Calculated properties

- tin sulfide (SnS) [Pnma]: HSE06@PBE calculated E$_g$ (direct) 1.239 eV; vs experiment: smallest direct gap = 1.28 eV (orthorhombic puckered-layer (Pmcn), 300 K, polarized reflection/transmission)
- BaK2S2 [P-3m1]: PBE0 calculated E$_g$ (direct) 4.600 eV
- orthorhombic BiVO$_4$: HSE06 calculated E$_g$ (direct) 3.814 eV
- HfSiO$_4$ [I4$_1$/amd], [100], [001] shear strain component = +3.38%: HSE06@PBE calculated E$_g$ (direct) 7.628 eV
- 4H-SiC [P63mc], +2% biaxial strain in the (11-20) plane: GW (G0W0@PBEsol) calculated E$_g$ (direct) 4.062 eV; vs experiment: unstrained SiC (cubic, F-43m): smallest direct gap = 6.0 eV (300 K)
- Sb$_2$Te$_3$ [Pnma]: r²SCAN0 calculated E$_g$ (direct) 1.548 eV
- GeSi$_3$ [R3m], biaxial ε$_∥$ = +3%, (0001) plane: r2SCAN calculated E$_g$ (direct) 0.637 eV
- Sb$_2$SeTe$_2$, free-standing 2D crystal, both in-plane lattice constants changed by +1%: GLLB-SC calculated E$_g$ (direct) 1.434 eV
- tin silicide (SnSi$_3$) [P3m1], [1$\bar{1}$00] axis strained uniaxially by +3.6%: HSE06 calculated E$_g$ (direct) 0.239 eV
- GaAl3O6 [R-3]: HSE06@PBE calculated E$_g$ (direct) 6.598 eV; vs experiment: GaAl3O6 (alloy, R-3c): band gap = 7.88 eV (film, XPS energy-loss onset)
- SnCO$_4$ [Cc]: PBE0@PBE calculated E$_g$ (direct) 4.982 eV
- BaCaMg4P4 [P2/m]: HSE06 calculated E$_g$ (direct) 1.984 eV
- Hf$_2$ZrSiO$_8$ [I$\bar{4}$m2]: r2SCAN calculated E$_g$ (direct) 4.771 eV
- zinc-blende CdTe [F-43m], +3% shear strain between [110] and [001]: LDA calculated E$_g$ (direct) 0.599 eV; vs experiment: unstrained CdTe (zincblende, F-43m): band gap = 1.56 eV (300 K)
- In$_2$Al$_2$As$_2$SbP [Pm], biaxially strained by +2% in the (100) plane, cell otherwise fixed: HSE06 calculated E$_g$ (direct) 0.867 eV
- Al$_2$AsSb [R3m]: SCAN calculated E$_g$ (direct) 0.812 eV